Simulation summary

* MoCo3 in Pmmn: DFT-r2SCAN mean density of states in a window of roughly ±0.2 eV centred on EF 0.638 states/eV per atom, electron spin polarization in an energy window around EF -9.80 %, maximum spin magnetic moment on a single atom 1.329 μ_B
* Fe2CoPt3, (010) surface slab, t_film ≈ 11 Å, surface ∥ parent {110}_tet, Cu replacing the outermost Fe: DFT-r2SCAN computed electronic band gap 0.0 eV
* NbSn2PtTe2Se6 in P-1: DFT (LDA) computed electronic band gap 0.0 eV
* Co2Pt2Ni4SiGe3 in I4mm: PET-OMat-S (machine-learned potential) average volume per atom 13 Å3/atom
* AsP, Ge substituting for As in a sheet, Ge doping level: 25%: SOGGA (remark: doubtful) net spin magnetic moment per cell 0.440 μ_B, maximum spin magnetic moment on a single atom 0.106 μ_B
* GaSi2P in I-42d: DFT-HSE06 formation enthalpy -0.1 eV per atom
* La2Pd6Sn(10-11) surface in P-3m1, 7.7 Å thick film: mBEEF mean density of states in a window of roughly ±0.2 eV centred on EF 0.415 states/eV per atom
* hexagonal cadmium telluride(10-10) surface, 4.0 Å thick film: DFT-PBEsol electron affinity (EA) 3.6 eV [lab value: CdTe (F-43m): electron affinity 4.28 eV]